formula & symmetry & case & method & calculated band-gap energy [eV] & observed \\
\hline
tetragonal ordered Sr0.5Ca0.5ZrO3 & I-42m & +2% uniaxial strain along [001] & HSE06@PBE & 5.7 & - \\
ilmenite-type LiTaO3 & R-3 & - & PW91 & 4.5 & LiTaO3 (R3c): band gap = 4.7 eV \\
hexagonal BiNbC2 & P6_3mc & at 1 GPa & HSE06+D3(BJ)-ATM & 0.6 & - \\
ZrSnSe4 & - & ultrathin sheet, +6% biaxial strain in its plane & r²SCAN & 0.2 & - \\
monoclinic ordered SrHf0.5Zr0.5O3 & C2/m & - & PBE & 3.8 & - \\
pre-perovskite PbTiO3 & I4/m & - & HSE06 & 3.7 & - \\
Mg5CdO6 & Cm & - & PBE+D3(BJ) & 2.2 & - \\
4H-GeC & - & -1% biaxial strain in the (0001) plane & SCAN & 2.4 & - \\
K2TeBr6 & Fm-3m & at 2 GPa & GLLB-SC & 2.7 & K2TeBr6 (P21/c) at ambient pressure: optical gap = 2.17 eV (optical) \\
orthorhombic MnFe2Co4Ni5 & Pmmm & +2.4% uniaxial strain along [001] & LDA & 0.0 & - \\
trigonal ordered Mg0.5Cd0.25Zn0.25O & P3m1 & P3m1 order with 20% unlike pairs & LDA & 0.7 & - \\
anatase HfO2 & - & - & GW (G0W0 from PBE) & 6.3 & HfO2 (amorphous): band gap = 5.7 eV (electron energy loss spectroscopy) \\
tetragonal ordered Hf0.5Zr0.5SiO4 & I-4 & +2% uniaxial strain along [001], other dimensions held & HSE06 & 6.1 & - \\
GeSiC2 & Pmm2 & - & PBE0@PBE & 2.9 & - \\
cubic ScPb2TaSe6 & Fm-3m & - & PBEsol & 0.0 & - \\
monoclinic NbVO5 & Cc & - & PBE & 2.0 & - \\
monoclinic OsSbS & P2_1/c & +4.5% uniaxial strain along [100] & PBE & 1.0 & unstrained OsSbS (P21/c): band gap = 1.2 eV (powder, 300 K, handbook value) \\
orthorhombic KScTi2O6 & Amm2 & - & PBE0 & 4.8 & - \\
Ga2PAs & P3m1 & -2% biaxial strain in the (10-10) plane & HSE06@PBE & 1.4 & unstrained GaP0.5As0.5 (alloy, F-43m): band gap = 2.05 eV \\
rhombohedral Ge3Bi2Te6 & R3m & +1.6% biaxial strain in the (0001) plane & LDA & 0.0 & unstrained Ge3Bi2Te6 (R-3m): band gap = 0.24 eV (0 K) \\
rhombohedral ordered Al0.25Ga0.75As0.25P0.75 & R3m & - & PBE & 1.4 & - \\
ZnTe & F-43m & - & PBE0 & 2.6 & band gap = 2.26 eV \\
monoclinic TiW3 & P2/m & +1.5% uniaxial strain along [001] & LDA & 0.0 & - \\
rhombohedral Nb5C2N3 & R-3m & +2.4% biaxial strain in the (0001) plane & PBE & 0.0 & - \\